Within PBEsol+SOC, NiAs-type MoN is found to have a theoretical electronic band gap of 0.0 eV. Measurements on MoN (phase not stated) find a band gap of 0 eV (a metal, no gap).

Within HSEsol, AlGaIn2P4 (Cm, no. 8) (-3% biaxial strain in the (001) plane, other dimensions held) is found to have a theoretical electronic band gap of 1.9 eV. When unstrained Al0.25Ga0.25In0.5P (alloy, F-43m) is measured, the band gap is 2.25 eV (disordered alloy, at direct-indirect crossover composition).

BiSbTe3 (P2/m, no. 10) (+1% uniaxial strain along [010]) was studied in r2SCAN+rVV10, where its theoretical electronic band gap equals 0.3 eV.

Within PBEsol, Ni2FeGe (P4/mmm, no. 123) (+1% biaxial strain in the (001) plane) (remark: not the ground state) is found to have a theoretical electronic band gap of 0.0 eV.

In8P7As (Fmm2, no. 42) was studied in PBEsol, where its theoretical electronic band gap equals 0.4 eV.

LaCN2Cl (P21/m, no. 11) (+3% biaxial strain in the (001) plane) was studied in optB88-vdW, where its theoretical electronic band gap equals 3.2 eV.

A sheet of MoSeTe was studied in HSE06, where its theoretical electronic band gap equals 1.9 eV.

WMgSr2O6 (I4/m, no. 87) (-2% biaxial strain in the (001) plane) was studied in PBE0, where its theoretical electronic band gap equals 5.2 eV. Measurements on unstrained WMgSr2O6 (I4/m) find an optical gap of 3.6 eV (at room temperature, from the onset of optical absorption).